| Crystal | Symmetry | System | Theory | Remark | Result | measured |
|---|---|---|---|---|---|---|
| titanium vanadium carbide (TiV<sub>5</sub>C<sub>3</sub>) | C2/m, no. 12 | - | r2SCAN meta-GGA | 37% if the elements aren't told apart | fraction of the Wulff shape covered by the predominant {hkl} family 19 % | - |
| intermetallic NpRh<sub>2</sub>Cu | P4/mmm, no. 123 | - | r2SCAN meta-GGA | - | maximum on-site magnetic moment 2.73 Bohr magnetons; net magnetization 0.00 T; absolute spin polarisation at the Fermi level 0.00 %; energetic preference for ferromagnetism over the lowest-lying alternative ordering -39 meV per magnetic atom | - |
| intermetallic Nb<sub>5</sub>Os | Cmmm, no. 65 | - | r2SCAN meta-GGA | - | computed band gap E<sub>g</sub> 0.00 eV | - |
| Ca2PN3 | Cmce | - | PBEsol ΔSCF, scaled to measurement | - | estimated position of the lowest-energy 4f–5d absorption of trivalent cerium 2.31 eV | - |
| Al7 B16 Bi8 Mn1 O48 | C2, no. 5 | - | r2SCAN meta-GGA | the magnetic order is undecided | magnetization M 0.05 μ_B/atom | - |
| beta-MgMoO<sub>4</sub> | C2/m, no. 12 | - | an optimally tuned hybrid with spin-orbit coupling | - | computed band gap E<sub>g</sub> 6.25 eV | band gap 4.97 eV (single crystal, optical absorption edge) |
| nickel platinum antimonide (Ni<sub>9</sub>Pt<sub>2</sub>Sb) | P-3m1, no. 164 | - | r2SCAN meta-GGA | - | mass per unit volume 11.87 g/cm3; decomposition energy (negative if stable) 34 meV atom⁻¹; cohesion energy 4.73 eV atom⁻¹; density of states at the Fermi energy 0.96 per eV per atom | - |
| Ca2Sn3O8 | C2/m | - | HSE06 with spin-orbit coupling where it matters, at 300 K | - | n-type DOS effective mass m<sub>d</sub>* at the HSE06 level 0.38 m₀ | - |
| In1 Sb4 Te7 | P-3m1, no. 164 | - | r2SCAN+rVV10 | - | B<sub>0</sub> 33 GPa | - |
| Ge3 Li1 P3 | Pbam, no. 55 | - | r2SCAN meta-GGA | - | mass per unit volume 3.66 g/cm3; decomposition energy (negative if stable) -2 meV atom⁻¹; cohesion energy 3.56 eV atom⁻¹ | - |
| Ag1 Al8 Ga2 Na1 S16 | I-4m2, no. 119 | - | HSE06 hybrid DFT | - | mean atomic volume 22.5 A^3/atom | - |
| ordered K<sub>1.5</sub>Na<sub>0.5</sub>WO<sub>4</sub> | C2/c, no. 15 | - | r2SCAN meta-GGA | - | magnetization M 0.00 μ_B/atom | - |
| Ca1 Cr2 Mg28 O32 Zn1 | Fmmm, no. 69 | - | HSE06 hybrid DFT | - | enthalpy of formation -2.67 eV atom⁻¹ | - |
| neodymium bismuth oxide (Nd<sub>3</sub>BiO<sub>6</sub>) | R-3, no. 148 | (0001) slab | r2SCAN meta-GGA | 4f levels left out | ionisation energy 3.90 eV | - |
| As1 F6 Na1 | R-3, no. 148 | - | G0W0@r2SCAN | - | computed E<sub>g</sub>^G₀W₀ 11.56 eV | - |
| NdNi4In | F-43m | - | r2SCAN meta-GGA | - | mass per unit volume 9.23 g/cm3; decomposition energy (negative if stable) 18 meV atom⁻¹; density of states at the Fermi energy 0.61 per eV per atom | - |
| cooperite (PtS) | - | - | r2SCAN meta-GGA | - | B<sub>0</sub> 144 GPa | - |
| Ca1 F4 S2 Sb2 | I4/mmm, no. 139 | - | r2SCAN meta-GGA | - | magnetization M 0.00 μ_B/atom | - |
| As2 S1 Te2 | R-3m, no. 166 | - | optB86b-vdW | - | ΔE<sub>vac</sub> across an isolated layer 0.00 eV | - |
| orthorhombic ErMnO<sub>3</sub> | - | element: O, face: (0 0 1) | r2SCAN+U | - | E<sub>f</sub>(V_O) at the surface 3.02 eV | - |
| intermetallic TaMo<sub>2</sub> | I4/mmm, no. 139 | (102) slab | r2SCAN meta-GGA | - | surface energy per unit area 3.34 J m⁻² | - |
| yttrium cobalt telluride (Y<sub>4</sub>CoTe) | P2<sub>1</sub>/m, no. 11 | - | r2SCAN+rVV10 | - | enthalpy of formation -0.54 eV atom⁻¹ | - |
| As2 Ge3 Se6 | R-3m, no. 166 | (0001) slab | r2SCAN+rVV10 | - | electron affinity (semilocal DFT) 4.35 eV; ionisation energy I at the semilocal level 4.68 eV | - |
| Mn4Ni15Ga | P4/mmm | interstitial N | r2SCAN meta-GGA | - | E<sub>bind</sub> (single N interstitial) -0.34 eV; lattice volume expansion due to a single nitrogen interstitial 7.0 Å3; change in total magnetization of the cell upon insertion of one N atom -1.15 Bohr magnetons | - |
| NaSbTe2 | R-3m | - | r2SCAN+rVV10 | - | mass per unit volume 5.36 g/cm3; decomposition energy (negative if stable) -30 meV atom⁻¹; cohesion energy 2.77 eV atom⁻¹ | NaSbTe2 (cubic, Fm-3m): density 5.24 g/cm³ (calculated from lattice parameters; quenched, metastable) |
| Cl1 K3 O1 | Pnma, no. 62 | - | TDDFT on the F centre (PBE0, in an embedded cluster) | - | TDDFT mean energy of the F-centre absorption band 2.20 eV; TDDFT transition energy of the lowest F-center sub-band 2.128 eV; F-center band splitting (TDDFT) 0.14 eV | - |
| intermetallic LaY<sub>2</sub>Ga<sub>4</sub> | Immm, no. 71 | (112) slab | r2SCAN meta-GGA | - | surface energy per unit area 1.10 J m⁻² | - |
| PrIr2Ga2 | P4/nmm | - | r2SCAN meta-GGA | - | mass per unit volume 11.83 g/cm3; decomposition energy (negative if stable) -15 meV atom⁻¹; density of states at the Fermi energy 0.41 per eV per atom | - |
| F72 In12 P11 V1 | P-3m1, no. 164 | - | r2SCAN meta-GGA | - | enthalpy of formation -2.63 eV atom⁻¹ | - |
| Ba4Al3Si5 | P-6m2 | - | r2SCAN+rVV10 | - | enthalpy of formation -0.47 eV atom⁻¹ | - |
| Cr3AlC2 | P63/mmc | (0001) surface, slab: large | r2SCAN meta-GGA | - | r2SCAN-calculated hydrogen adsorption energy ΔE_H -0.90 eV | - |
| Zn4In2O7 | P63/mmc | - | r2SCAN meta-GGA | - | computed E<sub>g</sub> (direct) 1.13 eV | - |